DFT results

With PBE+D3(BJ), we obtain for 1T-PtSe2 (-1% uniaxial strain along [0001]) a lattice constant a of 3.778 Å, a c-axis lattice parameter of 4.772 Å, a density of 9.937 g/cm^3, an average nearest-neighbour interatomic distance of 2.526 Å, a shortest bond length from Se to its first coordination sphere of 2.526 Å and a largest Se–ligand distance in the first coordination shell of 2.526 Å. Experimentally, unstrained PtSe2 (1T bulk, P-3m1) has a = 3.727 Å. Experimentally, unstrained PtSe2 (P-3m1) has a density of 9.53 g/cm³.

Calculations on CdCs4F12Ni3 (R-3m) (+3.6% biaxial strain in the (0001) plane, other dimensions held) with DFT (r2SCAN) yield a maximum site-projected spin moment of 1.754 Bohr magnetons, an E_strain of 12.96 meV per atom and a half-trace of the in-plane stress tensor (compression negative) of 3.612 GPa.

With DFT (r2SCAN), we obtain for Ni2Si2Y (I4/mmm) (+1.6% uniaxial strain along [100]) an average volume per atom of 15 Å³ per atom. In experiments on unstrained Ni2Si2Y (I4/mmm), the volume is 14.97 Å³/atom (diffraction).

Calculations on AuCl4Sc (C2/m) (at 6 GPa) with PBE+D3(BJ) yield a largest Cl–ligand distance in the first coordination shell of 2.613 Å and a volumetric strain of -20.25 %.

With DFT-PBEsol, we obtain for tetragonal F6KSb (P42/mcm) (at 2.5 GPa) an average volume per atom of 15 Å³ per atom.

Calculations on Mo2ReSe8W (P-6m2) (+1% biaxial strain in the (0001) plane) with PBE+D3(BJ) yield a strain component in the direction normal to (0001) of -0.513 %.

With rev-vdW-DF2, we obtain for Se4TaW (P-6m2) (+4.5% biaxial strain in the (0001) plane, other dimensions held) an average nearest-neighbour interatomic distance of 2.612 Å, a shortest bond length from Se to its first coordination sphere of 2.597 Å and a largest Se–ligand distance in the first coordination shell of 2.627 Å.

Calculations on GaIn4Sb5 (Imm2) (+1.2% uniaxial strain along [001]) with DFT (r2SCAN) yield a calculated bandgap of 0.0 eV. Experimentally, unstrained Ga0.2In0.8Sb (alloy, F-43m) has a band gap of 0.23 eV (polycrystal, 300 K, electrical and optical).

Calculations on O3TaTl (Pbcm) with SevenNet-l3i5 (machine-learned potential) (remark: without LO-TO splitting) yield a highest optical phonon frequency at Γ of 914 cm^-1.

With SevenNet-l3i5 (machine-learned potential), we obtain for TaVS5 (I4mm) an average volume per atom of 32 Å³ per atom.

With DFT-PBE, we obtain for MnFe2Co8Ni (Cmm2) an average volume per atom of 11 Å³ per atom.

With DFT-PBEsol, we obtain for Cs2RbGe3I9 (P-3m1) (remark: doubtful: it includes the strain energy of another functional's geometry) an enthalpy of formation of -1.0 eV per atom.

Calculations on Ag (I4/mmm) with DFT (LDA) yield a N(E) within ~0.2 eV of EF of 0.283 states/eV per atom and an average Fermi velocity of 13.81 10⁵ m/s.

With PET-MAD-S 1.6 (machine-learned potential), we obtain for Ge3Si (P3m1) a lowest optical phonon frequency at Γ (imaginary shown as negative) of 54.36 cm^-1.

Calculations on perovskite CaCsF3 (+2% biaxial strain in the (001) plane) with HSE06@PBE yield a calculated bandgap of 8.8 eV.

Calculations on PdIr3Ge2Si2 (Pm) with DFT (r2SCAN) yield a calculated bandgap of 0.0 eV.

With PW91, we obtain for ScRuP (P-62m) a N(E) within ~0.2 eV of EF of 0.330 states/eV per atom.

With DFT-PBE, we obtain for an atomically thin sheet of SeTeW (-2% biaxial strain in its plane) a CBM effective mass of 0.53 mₑ.

Calculations on CCr3N2 (Immm) with DFT-PBEsol yield an average volume per atom of 8 Å³ per atom.

With PBE+D3(BJ), we obtain for GaInSe2 (R3m) a lattice constant a of 3.894 Å, a c-axis lattice parameter of 24.42 Å, a density of 5.320 g/cm^3 and an average nearest-neighbour interatomic distance of 2.570 Å.

With DFT-PBEsol, we obtain for a sheet of WMoS4 (+6% uniaxial strain in its plane, at right angles to a shortest lattice vector) an E_strain of 39.15 meV per atom and a uniaxial stress (tension positive) of 7.039 N/m.

Calculations on MnNi6Pd (P4/mmm) with DFT (LDA) (remark: doubtful) yield an enthalpy of formation of 0.0 eV per atom.

Calculations on GeSb2Se4 (R-3m) with DFT (LDA) yield an enthalpy of formation of -0.1 eV per atom.

Calculations on PtSi3Sm (I4mm) with DFT-PBE yield a magnetic moment of 1.1 μB per atom.

With hybrid DFT (HSE06), we obtain for Hg2Mg3S4Se (R3m) (+2% biaxial strain in the (0001) plane) a calculated direct band gap of 1.133 eV.

Calculations on cubic BaF2 (Fm-3m) (+0.8% uniaxial strain along [111]) with DFT (LDA) yield a mean high-frequency relative permittivity of 2.370. In the lab, unstrained BaF2 (Fm-3m) shows an electronic permittivity of 2.09.

With r2SCAN+rVV10, we obtain for CTa (P63/mmc) (started as wurtzite) a B0 of 271 GPa. Measurements on CTa (rock salt, Fm-3m) find a bulk modulus of 283 GPa (single crystal, from measured single-crystal elastic constants).

With DFT-PBE, we obtain for an atomically thin sheet of HfS12Sn4Zr a calculated direct band gap of 0.992 eV.

With DFT (r2SCAN), we obtain for InN2Sc (C2/m) (remark: doubtful) a CBM effective mass of 0.45 mₑ.

Calculations on Fe6CoPt (P4/mmm) (-3% uniaxial strain along [110]) with DFT (r2SCAN) yield a N(E) within ~0.2 eV of EF of 0.398 states/eV per atom, a spin polarization ratio near the Fermi energy of -36.98 % and a maximum site-projected spin moment of 3.136 Bohr magnetons.

With DFT-PBE, we obtain for CaMnO6SrTi (Pmmm) (remark: doubtful: it includes the strain energy of another functional's geometry) an enthalpy of formation of -2.9 eV per atom.

With DFT-PBEsol, we obtain for K3Ru2OBr10 (I4/mmm) an average volume per atom of 29 Å³ per atom.